- trigonal In2NP [P3m1]: CHGNet 0.3.0 (machine-learned potential) lowest optical phonon at the zone centre (negative if imaginary) 30.21 cm⁻¹
- rhombohedral SnMg4Se4Te [R3m]: PET-OMat-S (machine-learned potential) formation energy -0.98 eV per atom
- TlSe-type InTlTe2: DFT-HSE06 calculated band gap 1.15 eV; vs experiment: band gap 0.86 eV (indirect)
- hexagonal InAgEu6 [P-6m2]: MACE-MPA-0 (machine-learned potential) volume 34.3 Å³ per atom
- löllingite (FeAs2): DFT-PBE formation energy -0.27 eV per atom; vs experiment: formation enthalpy -44 kJ/mol (orthorhombic)
- triclinic CoTl2NaF6 [P-1]: PBE+U volume 15.8 Å³ per atom
- hexagonal ordered NaMg0.5Cd0.5 [P6_3/mmc]: RPBE formation energy 0.00 eV per atom
- BiSbS3, sheet, +1.6% biaxial strain in its plane: HSE06@PBE (remark: doubtful) ionization energy 6.63 eV
- monoclinic Zn2GeSiN4 [Pc]: PET-OMat-S (machine-learned potential) shear modulus (Hill average) 104.2 GPa, Young's modulus (Hill average) 260.7 GPa, Poisson's ratio (Hill average) 0.251, longitudinal speed of sound in a polycrystal 7.649 km/s, transverse speed of sound in a polycrystal 4.410 km/s, elastic Debye temperature 652.8 K
- trigonal MgGe2Br6 [P-3m1], on the lattice of CdGe2Br6: DFT-HSE06 calculated band gap 3.10 eV
- GaP: DFT-PBE static dielectric constant 12.9; vs experiment: static permittivity 11.1 (cubic)
- wurtzite CdSe [P63mc], +2% uniaxial strain along [0001], other dimensions held: DFT-PBEsol energy relative to the unstrained cell 2.611 meV/atom, uniaxial stress, positive in tension 1.643 GPa
- hexagonal SbIn2Bi3 [P-6m2], +1.5% biaxial strain in the (10-10) plane: DFT-PBE mean in-plane stress, positive in tension 0.500 GPa
- AlSe, sheet, +1.5% uniaxial strain along a shortest lattice vector: DFT (LDA) ionization energy 5.15 eV
- hexagonal PbScPBr2 [P-6m2], at 3 GPa: r2SCAN+rVV10 lattice constant a 4.163 Å, lattice constant c 10.64 Å, density 4.605 g/cm³, mean distance to the nearest neighbour 2.784 Å, shortest distance from P to its first shell of neighbours 2.404 Å, longest distance from P to its first shell of neighbours 2.404 Å
- Ag3In3GaSb [Pm]: DFT-r2SCAN mean distance from the Ga site to its 10 nearest neighbours 3.138 Å
- γ-Li3AsO4 [Pnma], +0.75% biaxial strain in the (001) plane: PBE0@PBE calculated smallest direct gap 6.794 eV
- monoclinic GaK3Se3 [P2_1/c]: DFT-HSE06 calculated band gap 3.02 eV
- tetragonal MnLaSbO [P4/nmm], on the lattice of LaZnSbO: DFT-r2SCAN magnetic moment 1.11 μB per atom
- rhombohedral ordered In0.8Al0.2P [R3m], -3% biaxial strain in the (0001) plane, other dimensions held: GFN1-xTB (tight binding) energy relative to the unstrained cell 24.32 meV/atom, mean in-plane stress, positive in tension -5.441 GPa
- calcite-type ZnCO3: DFT-PBEsol hole mass (harmonic mean over directions) 1.661 m_e
- monoclinic Ga2B3N3As2 [Cm]: DFT-PBE electron effective mass 0.39 electron masses
- cubic In2CdO4 [Fd-3m], on the lattice of ZnIn2O4: MACE-MPA-0 (machine-learned potential) (remark: without LO-TO splitting) highest zone-center phonon 650 cm⁻¹
- SiO2 [I4/mmm], -2% uniaxial strain along [100]: HSE06@PBE calculated smallest direct gap 7.196 eV; vs experiment: unstrained SiO2 (P42/mnm): optical gap 8.75 eV (single crystal, 290 K, optical absorption threshold)